Computed values

* rhombohedral AgAsSe2 (R-3m), P = 1 GPa: PW91 density of states within about 0.2 eV of the Fermi level 0.115 states/eV per atom
* rhombohedral Nb2Si3C5 (R3m), P = 6 GPa: LDA density of states within about 0.2 eV of the Fermi level 0.242 states/eV per atom
* hexagonal HfWN2 (P-6m2): PBEsol density of states within about 0.2 eV of the Fermi level 0.303 states/eV per atom, mean Fermi velocity 2.845 10⁵ m/s, shear modulus (Hill average) 168.5 GPa, Young's modulus (Hill average) 429.0 GPa, elastic constant C11 580.7 GPa, elastic constant C12 204.4 GPa
* hexagonal InNi2Sb (P-6m2): revPBE density of states within about 0.2 eV of the Fermi level 0.566 states/eV per atom, mean Fermi velocity 6.051 10⁵ m/s
* CsCl-type CoAl: r2SCAN density of states within about 0.2 eV of the Fermi level 0.357 states/eV per atom
* CeAg2Ge2 (I4/mmm): r2SCAN (remark: doubtful) density of states within about 0.2 eV of the Fermi level 0.307 states/eV per atom, spin polarisation near the Fermi level 27.72 %
* orthorhombic PdNiSi2 (Pmn21), under biaxial strain of +0.5% in the (100) plane: PBE density of states within about 0.2 eV of the Fermi level 0.275 states/eV per atom, energy relative to the unstrained cell 0.342 meV/atom, mean in-plane stress, positive in tension 0.743 GPa
* L12 AgPt3 (Pm-3m), -4.5% uniaxial strain along [001], other dimensions held: PW91 density of states within about 0.2 eV of the Fermi level 0.864 states/eV per atom, mean Fermi velocity 4.402 10⁵ m/s
* tetragonal La2CoO4 (I4/mmm), under biaxial strain of -1% in the (001) plane: PBEsol density of states within about 0.2 eV of the Fermi level 0.363 states/eV per atom, spin polarisation near the Fermi level -69.18 %, largest spin moment on one atom 1.336 μB, energy relative to the unstrained cell 2.165 meV/atom, mean in-plane stress, positive in tension -2.858 GPa; vs experiment: unstrained La2CoO4 (phase not stated): ordered moment 2.9 μB (single crystal, for Co, same in both magnetic phases, not corrected for zero-point reduction, neutron diffraction)
* D03 Fe3Ga: PBE density of states within about 0.2 eV of the Fermi level 0.816 states/eV per atom, mean Fermi velocity 2.617 10⁵ m/s, spin polarisation near the Fermi level -39.93 %, largest spin moment on one atom 2.387 μB; vs experiment: ordered moment 1.7 μB (for Fe)
* Cu (Fm-3m), +1.6% biaxial strain in the (001) plane, other dimensions held: PBEsol density of states within about 0.2 eV of the Fermi level 0.301 states/eV per atom, mean Fermi velocity 10.89 10⁵ m/s, energy relative to the unstrained cell 5.579 meV/atom, mean in-plane stress, positive in tension 5.083 GPa
* Al2PCl (P-6m2): rev-vdW-DF2 density of states within about 0.2 eV of the Fermi level 0.285 states/eV per atom
* monoclinic ordered ZrSe1.5Te0.5 (Cm), under biaxial strain of +1% in the (100) plane: LDA density of states within about 0.2 eV of the Fermi level 0.127 states/eV per atom, energy relative to the unstrained cell 1.735 meV/atom, mean in-plane stress, positive in tension 1.141 GPa
* FeMnSSe (R3m), -2.4% biaxial strain in the (10-10) plane: PBEsol density of states within about 0.2 eV of the Fermi level 0.528 states/eV per atom, mean Fermi velocity 3.045 10⁵ m/s, spin polarisation near the Fermi level 36.21 %, largest spin moment on one atom 3.260 μB, energy relative to the unstrained cell 9.571 meV/atom, mean in-plane stress, positive in tension -4.433 GPa
* tetragonal Pb2FeN2 (I4/mmm): rev-vdW-DF2 density of states within about 0.2 eV of the Fermi level 0.517 states/eV per atom, largest spin moment on one atom 2.980 μB
* monoclinic WAs2 (C2/m), +3% axial strain along [100] at fixed cross-section: PBE density of states within about 0.2 eV of the Fermi level 0.462 states/eV per atom, energy relative to the unstrained cell 12.79 meV/atom, uniaxial stress, positive in tension 7.244 GPa
* delta-TiCu: WC density of states within about 0.2 eV of the Fermi level 1.128 states/eV per atom, mean Fermi velocity 4.060 10⁵ m/s
* hexagonal CdIn2SnO6 (P-6m2): PBEsol density of states within about 0.2 eV of the Fermi level 0.090 states/eV per atom
* InH2F (P4/mmm), +0.75% uniaxial strain along [001]: PBEsol density of states within about 0.2 eV of the Fermi level 0.069 states/eV per atom, energy relative to the unstrained cell 0.559 meV/atom, uniaxial stress, positive in tension 1.640 GPa
* NiSe, sheet, isotropic in-plane strain of +4%: revPBE density of states within about 0.2 eV of the Fermi level 1.125 states/eV per atom, energy relative to the unstrained cell 14.28 meV/atom, mean in-plane stress, positive in tension 1.504 N/m
* Mn3Ga (Pm-3n): WC density of states within about 0.2 eV of the Fermi level 1.420 states/eV per atom, spin polarisation near the Fermi level 37.84 %, largest spin moment on one atom 0.383 μB; vs experiment: Mn3Ga (D0_22, I4/mmm): ordered moment 3.29 μB (for Mn, 2b site, total magnitude, tilted 21 deg from c-axis, neutron diffraction)
* 2H-VSe2 (P63/mmc): r2SCAN+rVV10 density of states within about 0.2 eV of the Fermi level 0.123 states/eV per atom, spin polarisation near the Fermi level -20.41 %, largest spin moment on one atom 1.082 μB
* tetragonal PbGe3 (P-4m2): PBE density of states within about 0.2 eV of the Fermi level 0.144 states/eV per atom, shear modulus (Hill average) 24.97 GPa, Young's modulus (Hill average) 63.02 GPa, elastic constant C11 79.53 GPa, elastic constant C12 21.14 GPa, elastic constant C13 31.91 GPa
* LiWO3 (Pm-3m): PBE+U (remark: doubtful) density of states within about 0.2 eV of the Fermi level 0.202 states/eV per atom